* Ge2P2S in Cmc21: r2SCAN meta-GGA volume 21.9 Å^3/atom
* YIn2AsSe3 in P3m1: HSE06+D3 formation energy per atom -1.06 eV per atom
* Rh8Cu3AlSn4 in Pm-3m: r2SCAN meta-GGA volume 14.7 Å^3/atom
* Rb2AgCl in Cmcm: r2SCAN meta-GGA net spin moment 0.00 Bohr magnetons per atom
* LaNi5Sb3 in Pmm2: r2SCAN meta-GGA calculated density 8.56 g/cm3, ΔE vs. competing phases 57 meV per atom, energy of cohesion 4.28 eV per atom, N(E_F) 0.67 per eV per atom
* TiPN3 in Amm2: r2SCAN meta-GGA piezoelectric d coefficient for hydrostatic loading 1.0 pC/N, lowest eigenvalue of the piezoelectric strain tensor d_3jk (field along polar axis 3) -2.8 pC/N, maximum shear piezoelectric coefficient 33.3 pC/N, maximum thickness-shear mode (TSM) coupling k² 13.5 %
* SmInSe2 in R-3m: r2SCAN+rVV10 (remark: 4f levels left out) calculated band gap 0.74 eV
* Ca2ZnWO6 in P21/c: HSE06 hybrid DFT calculated band gap 4.69 eV
* DyRh2Sn in I4/mmm: r2SCAN meta-GGA calculated density 11.27 g/cm3, ΔE vs. competing phases -16 meV per atom, N(E_F) 0.35 per eV per atom
* K2MoSe4 in Pnma: r2SCAN meta-GGA clamped-ion dielectric permittivity ε(∞) 5.81
* AgGaSeS in Pmm2: HSE06 hybrid DFT calculated band gap 1.09 eV [lab value: AgGaSeS (alloy, I-42d): band gap = 2.33 eV (nanostructure, UV-vis absorption edge extrapolation)]
* LiLaSb2 in P4/nmm: r2SCAN meta-GGA calculated density 5.99 g/cm3, N(E_F) 0.153 per eV per atom
* Ru2H in P-31m: r2SCAN meta-GGA calculated band gap 0.00 eV
* CuHg4Se5 in I-4m2: r2SCAN+rVV10 formation energy per atom -0.19 eV per atom
* NiAsP7 in C2/m: r2SCAN+rVV10, from the elastic constants polycrystalline P-wave velocity V_P 5.76 km s⁻¹, polycrystalline transverse sound velocity 3.54 km s⁻¹, elastic Debye temperature 434 K
* Li3Y(BO3)2 in P21/c: r2SCAN meta-GGA calculated density 3.03 g/cm3, ΔE vs. competing phases 31 meV per atom, energy of cohesion 5.98 eV per atom